First-principles data

Zn2AsBr (R3m), +2.25% shear strain between [0001] and [1-100] by HSE06 -> calculated band gap 0.29 eV
Ga2AlP2As (P3m1, #156) by PBEsol+D3(BJ) -> m_e* 0.14 mₑ
PbTiI6 (R3, #146) by PBE+D3(BJ) -> elastic tensor component C13 6.39 GPa, elastic tensor component C33 22.80 GPa, elastic tensor component C44 8.11 GPa, polycrystalline Poisson's ratio ν (Hill average) 0.255
LaAu2Si2 (I4/mmm, #139), -1.5% (001) biaxial strain by PBEsol -> DOS near E_F (about ±0.2 eV) 0.253 states/eV per atom, ΔE vs. the undeformed cell 4.570 meV per atom, average in-plane stress (σ_xx + σ_yy)/2 (tensile > 0) -2.614 GPa
InAu3O2 (R-3m) by PBEsol (remark: doubtful) -> DOS near E_F (about ±0.2 eV) 0.045 states/eV per atom
Fe2PtNi (Cmmm, #65), -3% strain along the [001] axis, no transverse cell relaxation by PBEsol -> DOS near E_F (about ±0.2 eV) 0.621 states/eV per atom, Fermi-surface average of v_F 4.390 10⁵ m/s, spin polarization ratio near the Fermi energy -43.32 %, maximum spin magnetic moment on a single atom 2.753 Bohr magnetons
Cs3KRb2Cl3Br3 (Cmm2), +2.4% biaxial strain in the (010) plane by PBE -> length of lattice vector a 6.044 angstrom, length of lattice vector b 17.35 angstrom, lattice constant c 8.583 angstrom, density ρ 3.523 g/cc, average nearest-neighbour interatomic distance 3.534 angstrom, minimum first-shell distance around Rb 3.492 angstrom
PbGeSe2 (P4mm, #99) by PBE (remark: doubtful: the gap is so narrow that the bands may be crossed or inverted) -> calculated min. direct gap 0.676 eV
iron carbide (Pnma, #62), +1.5% (100) biaxial strain by MACE-MPA-0 (machine-learned potential) -> cell volume per atom 9.7 Å^3/atom [measured: unstrained Fe3C (Pnma): volume 9.70 Å³/atom (300 K, diffraction)]
ilmenite-type manganese metagermanate (R-3, #148) by LDA+U -> net spin moment 0.00 μ_B/atom
CdZnSn2O6 (R3, #146) by PBE+D3 -> m_e* 0.15 mₑ
BaSrSi4 (I-4m2), +0.75% biaxial strain in the (001) plane by PBEsol -> strain perpendicular to the (001) plane -0.263 %
WC2 (P6222, #180) by r²SCAN -> density of states at the Fermi level 0.311 states/eV per atom
Pb2CuO2Br (R-3m, #166) by PBEsol -> frequency of the lowest Γ-point optical mode (negative values denote imaginary frequencies) 29.26 cm⁻¹
InAl3As4 (Pm, #6) by GLLB-SC -> calculated min. direct gap 2.183 eV
FeCo5Pd2 (P3m1) by LDA -> cell volume per atom 11.3 Å^3/atom